Computed values

Crystal	Space group	Case	lab value	Theory	Remark	Result
Nb1 Si6 Ta2	C2/m, no. 12	-	-	PBE	-	E<sub>f</sub> -0.42 eV per atom
diamond-cubic Ge	Fd-3m	-	highest zone-centre phonon 300 cm⁻¹ (at room temperature, by Raman spectroscopy, on intrinsic Ge)	SevenNet-l3i5 (machine-learned potential)	without LO-TO splitting	top zone-centre optical mode 224 cm^-1
rock-salt germanium telluride	-	-	GeTe (R3m): optical gap 0.8 eV (crystalline, approximate absorption edge, probably Burstein-shifted above the true gap)	GW (G₀W₀@PBEsol)	doubtful: the gap is so narrow that the bands may be crossed or inverted	computed energy band gap 0.12 eV
ordered Sn<sub>0.375</sub>Si<sub>0.625</sub>	Cm, no. 8	-3.6% uniaxial deformation along [100]	-	PET-OMat-S (machine-learned potential)	-	E<sub>strain</sub> 11.11 meV per atom; uniaxial normal stress (compression negative) -3.803 GPa
WSSe	-	sheet	-	HSE06@PBE	-	computed direct band gap 2.121 eV
CdHgSeTe	Pmm2	-	-	LDA	-	volume per atom 30.5 Å3/atom
Ba2ZnTeO6	Fm-3m	-	Ba2ZnTeO6 (12-layer polytype, R-3m): bulk modulus 108 GPa (powder, synchrotron X-ray diffraction in a diamond anvil cell with neon)	PET-OMat-S (machine-learned potential)	-	bulk modulus B 113 GPa
Hf1 Si8 Ta2 Ti1	Pm, no. 6	biaxial ε<sub>∥</sub> = -1.2%, (001) plane	-	r²SCAN	-	volume per atom 14.8 Å3/atom
ordered Ga<sub>1.5</sub>Al<sub>0.5</sub>O<sub>3</sub>	Cm, no. 8	+0.75% uniaxial deformation along [001]	-	PBE	-	effective mass of electrons 0.26 m_e
GaTaAs2Br2	Pm	at 1 GPa	-	PBE+D3(BJ)	-	first-shell Ta bond distance (max.) 2.934 Å; volumetric change -2.792 %
La2 Pd2 Sn1 Zn1	Pc, no. 7	-	-	RPBE	-	average DOS within approximately ±0.4 eV of the Fermi level 0.689 states/eV per atom
ordered Sn<sub>0.5</sub>Si<sub>0.5</sub>O<sub>2</sub>	Cmmm, no. 65	biaxial ε<sub>∥</sub> = +1.6%, (100) plane	-	PBE	-	ε<sub>s</sub> 17.5
F1 Li2	P-3m1, no. 164	-	-	PBEsol	-	theoretical density 1.543 g cm⁻³; ⟨d<sub>NN</sub>⟩ 2.017 Å; unit-cell parameter a 2.853 Å; lattice parameter c 5.020 Å; average nearest-neighbor distance at the 3-coordinate Li site 2.017 Å
SnSi5C6	C2	-	-	r²SCAN	-	E<sub>f</sub> -0.13 eV per atom
silica (SiO<sub>2</sub>)	C2/c, no. 15	biaxial ε<sub>∥</sub> = -0.75%, (001) plane	-	PBE	doubtful	hole eff. mass (directional harmonic avg.) 2.655 m_e
SrTiO3	Imma	on the lattice of SrSnO3	unstrained SrTiO3 (Pm-3m): band gap 3.2 eV (bulk)	HSE03	-	computed energy band gap 2.76 eV
magnesium oxide (MgO)	-	-	volume 9.35 Å³/atom (300 K, diffraction)	PET-MAD-S 1.6 (machine-learned potential)	-	volume per atom 9.3 Å3/atom
Ge1 Hf1 O4	P6<sub>3</sub>mc, no. 186	-	-	r²SCAN	-	computed energy band gap 5.19 eV
CsNa2CuTe2	P4mm	-	-	PBEsol	-	E<sub>f</sub> -0.39 eV per atom
BaCaTi2O6	P4/mmm	-1.6% uniaxial strain along [110]	-	r²SCAN	doubtful	hole eff. mass (directional harmonic avg.) 1.252 m_e
ordered In<sub>0.25</sub>Ga<sub>0.75</sub>N	Pm, no. 6	-	In0.25Ga0.75N (alloy, P63mc): band gap 2.55 eV (film, 105 nm, 295 K, optical transmission)	HSE06@PBE	-	computed energy band gap 2.13 eV
Bi1 Na6 O8 Sb1	P2, no. 3	-	-	SevenNet-0 (machine-learned potential)	-	E<sub>f</sub> -1.55 eV per atom
yttrium tantalate (YTaO<sub>4</sub>)	P2<sub>1</sub>, no. 4	applied [001]–[010] shear of +3.38%	-	mBJ	-	effective mass of electrons 1.72 m_e
InGaSSe	P3m1	-	-	PBE+D3(BJ)	-	unit-cell parameter a 3.811 Å; lattice parameter c 16.03 Å; theoretical density 4.869 g cm⁻³; ⟨d<sub>NN</sub>⟩ 2.508 Å; minimum distance from In to its nearest neighbors 2.519 Å; first-shell In bond distance (max.) 2.630 Å